{"formula": "Ag2CdSiSe3Te", "sg": "Cm, #8", "case": "0.5 GPa", "xc": "r²SCAN", "volume per atom [Å³ per atom]": 26.8}
{"formula": "ordered CoPTe0.625Se0.375", "sg": "P1, #1", "case": "-1% (001) biaxial strain", "xc": "r²SCAN", "remark": "doubtful: the cell isn't fully relaxed", "orientationally averaged effective hole mass (harmonic average) [m₀]": 0.478, "E_strained − E_unstrained [meV per atom]": 3.383, "average in-plane stress (tensile positive) [GPa]": -3.492}
{"formula": "YScZn6", "sg": "P4/mmm, #123", "xc": "PET-MAD-S 1.6 (machine-learned potential)", "elastic stiffness constant C44 [GPa]": 39.55, "Poisson's ratio from the Hill-averaged bulk and shear moduli": 0.316, "v_L (polycrystal) [km s⁻¹]": 4.273, "transverse sound velocity v_t of the polycrystalline aggregate [km s⁻¹]": 2.217, "Debye temperature from elastic wave velocities [K]": 283.8}
{"formula": "Fe7Pt2Pd5", "sg": "P4/mmm, #123", "xc": "TASK", "magnetic moment [Bohr magnetons per atom]": 1.80}
{"formula": "UNiSn2", "sg": "P4/nmm, #129", "xc": "r²SCAN", "remark": "not the ground state", "density of states within about 0.2 eV of the Fermi energy [states/eV per atom]": 0.810, "spin polarization around the Fermi energy [%]": 30.40, "max. atomic spin moment m_s [μ_B]": 2.408}
{"formula": "CaNiSi3", "sg": "Cmmm, #65", "xc": "PBEsol+DMFT", "largest screened d-shell local moment in the paramagnetic phase [μ_B]": 0.035, "max. instantaneous d moment [μ_B]": 0.940, "QP mass enhancement": 1.048}
{"formula": "In5GaP6", "sg": "P3m1, #156", "case": "+2% (0001) biaxial strain", "xc": "r²SCAN", "E_strained − E_unstrained [meV per atom]": 8.640, "average in-plane stress (tensile positive) [GPa]": 2.788}
{"formula": "spinel Mg2GeO4", "case": "5 GPa", "xc": "r²SCAN", "orientationally averaged effective hole mass (harmonic average) [m₀]": 0.951}
{"formula": "C12H14N4O2", "sg": "P21/c, #14", "case": "1.5 GPa", "experimental value": "C12H14N4O2 (P21/c) at ambient pressure: volume = 9.33 Å³/atom (288 K, diffraction)", "xc": "HSE06+D3", "volume per atom [Å³ per atom]": 8.1}
{"formula": "YSb2O4Cl", "sg": "P4/mmm, #123", "xc": "HSE12", "calculated E_gap [eV]": 1.92}
{"formula": "WRhNi2", "sg": "P4/mmm, #123", "case": "at the lattice parameters of TaRhNi2", "xc": "HSE06", "density of states within about 0.2 eV of the Fermi energy [states/eV per atom]": 0.431, "spin polarization around the Fermi energy [%]": 71.93, "Hill-averaged shear modulus G_H [GPa]": 69.14, "Hill-averaged Young's modulus [GPa]": 187.8, "elastic stiffness constant C11 [GPa]": 317.0, "elastic stiffness constant C12 [GPa]": 181.4}
{"formula": "VB4", "sg": "Immm, #71", "xc": "TM", "calculated E_gap [eV]": 0.00}
{"formula": "BaMnSb", "sg": "P4/nmm, #129", "xc": "LDA", "remark": "not the ground state", "ΔH_f [eV/atom]": -0.24}
{"formula": "CeAgAuGa2", "sg": "P4/nmm, #129", "xc": "GGA-PBEsol", "magnetic moment [Bohr magnetons per atom]": 0.15}
{"formula": "Ba2SrCdTe4", "sg": "P2/m, #10", "xc": "WC", "calculated min. direct gap [eV]": 0.698}
{"formula": "TiTaMoIr", "sg": "F-43m, #216", "xc": "HSE06", "lowest optical phonon frequency at Γ (imaginary shown as negative) [cm⁻¹]": 164.4}